Computed values

Task: estimate the SevenNet-0 (machine-learned potential) result for O4 Si1 Sn1 in Pmma.
Answer: formation energy from the elements -2.00 eV atom⁻¹

Task: estimate the DFT-PBEsol result for Ag1 Ta1 W2 in Cmm2.
Answer: formation energy from the elements 0.20 eV atom⁻¹

Q: What does rev-vdW-DF2 give for As2 Se2 Sn1 Te2 in R3m?
A: The formation energy from the elements is -0.16 eV atom⁻¹.

Q: What does DFT-PBEsol give for dilithium iron tetrachloride in Cmmm?
A: The formation energy from the elements is -1.38 eV atom⁻¹.

Task: estimate the PET-OMAD-S (machine-learned potential) result for Al1 As6 Ga1 In4 in P3m1.
Answer: formation energy from the elements -0.23 eV atom⁻¹

Q: What does DFT (r2SCAN) give for CsCl-type ScAg?
A: The formation energy from the elements is -0.29 eV atom⁻¹.
In the lab, it shows a formation enthalpy of -52.5 kJ/mol, or -0.272 eV/atom.

Q: What does DFT-PBEsol give for MgZnSn2O6 in R3?
A: The formation energy from the elements is -1.88 eV atom⁻¹.

Task: estimate the DFT-PBE result for Ge2SiN4 in Cc.
Answer: formation energy from the elements -0.28 eV atom⁻¹

Q: What does DFT-PBEsol give for Ge1 I3 Na1 in R3m?
A: The formation energy from the elements is -0.78 eV atom⁻¹.

Q: What does DFT (LDA) give for In2 S1 Se1 in Pnma (remark: doubtful: it includes the strain energy of another functional's geometry)?
A: The formation energy from the elements is -0.53 eV atom⁻¹.

Task: estimate the DFT (LDA) result for Ge2 S1 Se1 in Amm2 (remark: doubtful: it includes the strain energy of another functional's geometry).
Answer: formation energy from the elements -0.28 eV atom⁻¹

Q: What does PW91 give for Au1 Co1 Sn8 in C222?
A: The formation energy from the elements is -0.01 eV atom⁻¹.

Q: What does revTPSS give for Ge1 Hf1 O8 Ti2 in Pmm2 (remark: doubtful: it includes the strain energy of another functional's geometry)?
A: The formation energy from the elements is -2.78 eV atom⁻¹.

Task: estimate the MACE-MPA-0 (machine-learned potential) result for Al1 Ga1 In1 O6 Sc1 in R3.
Answer: formation energy from the elements -2.60 eV atom⁻¹

Task: estimate the revPBE result for O5 Sn1 W1 in I4mm (remark: doubtful: it includes the strain energy of another functional's geometry).
Answer: formation energy from the elements -1.59 eV atom⁻¹

Task: estimate the rev-vdW-DF2 result for indium(II) sulfide in P6<sub>3</sub>/mmc (starting from the P63/mmc structure) (remark: doubtful: it includes the strain energy of another functional's geometry).
Answer: formation energy from the elements -0.60 eV atom⁻¹
In experiments on InS (Pnnm), the formation enthalpy is -138.1 kJ/mol, or -0.7157 eV/atom (298.15 K).

Q: What does PET-OMAD-S (machine-learned potential) give for CaHfAu8Sb4 in C2/m?
A: The formation energy from the elements is -0.17 eV atom⁻¹.

Task: estimate the LAK result for Ge1 Hf3 O8 in P-4m2 (remark: doubtful: it includes the strain energy of another functional's geometry).
Answer: formation energy from the elements -3.16 eV atom⁻¹

Q: What does SCAN give for Al2 Ba1 Hf1 O6 in Imm2 (remark: doubtful: it includes the strain energy of another functional's geometry)?
A: The formation energy from the elements is -3.27 eV atom⁻¹.

Q: What does DFT-PBEsol give for Nb2 O5 Rb1 in Cmmm?
A: The formation energy from the elements is -2.61 eV atom⁻¹.

Task: estimate the DFT (LDA) result for Hf1 Se6 Sn1 V1 in P3m1 (remark: doubtful: it includes the strain energy of another functional's geometry).
Answer: formation energy from the elements -0.71 eV atom⁻¹

Task: estimate the PBE+rVV10L result for FeGa4 in Im-3m (remark: doubtful).
Answer: formation energy from the elements -0.13 eV atom⁻¹

Q: What does PBE+U give for F3 In1 Ni1 in Pm-3m?
A: The formation energy from the elements is -2.13 eV atom⁻¹.

Q: What does MACE-MPA-0 (machine-learned potential) give for Ge2 Hf1 O8 Zr1 in Cm?
A: The formation energy from the elements is -2.60 eV atom⁻¹.